r2SCAN+U predicts that Sr15Cu8PdO24 (C2, monoclinic) (remark: the magnetic order is undecided) has a largest local moment of 1.14 μ_B and a spontaneous magnetization of 0.03 T.

DFT (r2SCAN) predicts that PdAlO2 (R-3m, rhombohedral) has a bulk modulus B of 207 GPa.

the study of adsorption in HSE06 (starting from r2SCAN's structures) gives the (010) Cu4Te3S surface (Pmn21, orthorhombic) an adsorption energy E_ads of H at the HSE06 level of -0.72 eV.

DFT (r2SCAN) predicts that interstitial germanium (Ge(i)) in Ti4AlC3 (P63/mmc, hexagonal) has an interstitial germanium binding energy of -0.44 eV, a volume occupied by a single inserted Ge atom of 7.3 Å^3 and a change in total cell magnetisation on addition of one germanium atom of 0.00 μ_B.

r2SCAN+rVV10 predicts that LuCoC2 (Amm2, orthorhombic) has a total magnetic moment per atom of 0.0 μB per atom.

DFT-PBEsol gives HoMgNi (P-62m, hexagonal) an average volume per atom of 19 Å³ per atom.

DFT (r2SCAN) predicts that the (10-10) surface of Zr6O2N (P-31m) has an electron work function of 2.9 eV.

r2SCAN+U gives VO2(B) (C2/m, monoclinic) a volume expansion upon Li insertion of 2.9 %, a V_avg for Li intercalation of 2.44 V, an energy above competing phases after full Li insertion of 41 meV per atom, a moles of Li atoms taken up per mole of host formula units of 0.25 and a mean binding energy of lithium atoms in the host's interstices of 2.44 eV.

DFT (r2SCAN) predicts that a neutral missing oxygen atom (v(O)) in Na4CuTeO6 (C2/c, monoclinic) has a net moment change per monovacancy (ΔM_vac) of 0.00 μ_B.

an optimally tuned hybrid with spin-orbit coupling gives ZnSnSbP (Cc, monoclinic) a calculated band gap of 0.8 eV.

r2SCAN+rVV10 predicts that interstitial hydrogen (H(i)) in ErCoGa (Pnma, orthorhombic) (remark: 4f moments left out) has an interstitial hydrogen binding energy of 0.29 eV, a volume occupied by a single inserted H atom of 0.4 Å^3 and a change in total cell magnetisation on addition of one hydrogen atom of 0.23 μ_B.

r2SCAN+rVV10 predicts that the (230) Ag2HgSiSe4 surface (Pc, monoclinic) has a specific surface energy of 0.4 J/m².

the study of doping limits (r2SCAN+rVV10, against HSE06's band edges) predicts that Li2ZnSnS4 (Pc) has an n-type Fermi-level limit below E_C of 1.04 eV and a p-type Fermi level limit above E_v of 0.96 eV.

DFT (r2SCAN) predicts that Ti3VN (P2/m, monoclinic) has an area-averaged γ of the equilibrium crystal shape (ECS) of 2.10 J/m², a surface area fraction of the dominant form on the equilibrium crystal shape of 22 %, a flatness of the Wulff construction of 1.02, a degree of elongation of the equilibrium particle shape of 1.01, a particle sphericity from the Wulff construction of 0.93 and an energy of formation for a particle 5 nanometres in size of -0.573 eV per atom.

r2SCAN+rVV10 predicts that BiSbTe3 (R3m, rhombohedral) has a calculated band gap of 0.5 eV.

DFT (r2SCAN) gives the (110) Nb5S4 surface (I4/m, tetragonal) an electron work function of 3.5 eV.

DFT (r2SCAN) predicts that Ca2Cu2Ga (Immm) has a formation energy of -0.3 eV per atom.

hybrid DFT (HSE06) predicts that Mg7V9O16 (P-1, triclinic) has a total magnetic moment per atom of 0.1 μB per atom.

DFT (r2SCAN) gives the (116) MnPt2 surface (I41/amd, tetragonal) a specific surface energy of 1.8 J/m².

r2SCAN+rVV10 predicts that NaGeNbO5 (P21/c, monoclinic) has an average volume per atom of 13 Å³ per atom. Experimentally, NaGeNbO5 (P21/c) has a volume of 12.87 Å³/atom (diffraction).

DFT (r2SCAN) predicts that the (110) surface of K3BN2 (P21/c) has a specific surface energy of 0.3 J/m².

r2SCAN+rVV10 gives Zr4Zn2N (Fd-3m) a bulk modulus B of 139 GPa.

DFT (r2SCAN) predicts that Ba5Sb2O2 (P4/mmm, tetragonal) has a formation energy of -2.0 eV per atom.

RPBE gives the (105) CeGeSi surface (I41md, tetragonal) a RPBE-calculated hydrogen adsorption energy ΔE_H* of -0.05 eV.